First-principles data

r2SCAN gives Ge1 Hf1 In4 O14 Si2 (Cm, no. 8) an average volume per atom of 13.0 Å3/atom.

rigid-ion Morse (force field) predicts that Co2SiO4 (Fd-3m) (-0.5% biaxial strain in the (001) plane) has an average volume per atom of 9.6 Å3/atom. In experiments on unstrained Co2SiO4 (Pnma), the volume is 10.56 Å³/atom (diffraction).

PBEsol predicts that IrCo3 (Pm-3m) has an average volume per atom of 11.3 Å3/atom.

PET-OMat-S (machine-learned potential) gives beta-Si₃N₄ (+2% uniaxial strain along [1-100]) an average volume per atom of 10.7 Å3/atom. In experiments on unstrained Si3N4 (P63/m), the volume is 10.40 Å³/atom (295 K, diffraction).

PET-MAD-S 1.6+D3(BJ) (machine-learned potential) predicts that o-HfO₂ (Pca2₁, no. 29) (+1.6% uniaxial strain along [010]) has an average volume per atom of 11.1 Å3/atom. As measured, unstrained HfO2 (P21/c) has a volume of 11.53 Å³/atom (diffraction).

MACE-MPA-0 (machine-learned potential) gives IrCu6Al (R-3m) (-2% biaxial strain in the (0001) plane) an average volume per atom of 12.3 Å3/atom.

PBEsol gives Au4 Ge4 La1 Li1 (P4mm, no. 99) an average volume per atom of 20.2 Å3/atom.

PET-OMAD-S (machine-learned potential) gives D022 NbAl3 (I4/mmm) (at 3 GPa) an average volume per atom of 15.3 Å3/atom.

r2SCAN predicts that Cs1 Li1 S1 (P6₃/mmc, no. 194) has an average volume per atom of 27.9 Å3/atom.

PBE+D3(BJ) predicts that In2GaAlP4 (P1) (P1 order with 58% unlike pairs) has an average volume per atom of 22.9 Å3/atom.

r2SCAN gives Mo2 N5 Ti3 (I4/mmm, no. 139) an average volume per atom of 9.8 Å3/atom.

PBEsol gives Hf1 O8 Si3 (C2/m, no. 12) an average volume per atom of 8.9 Å3/atom.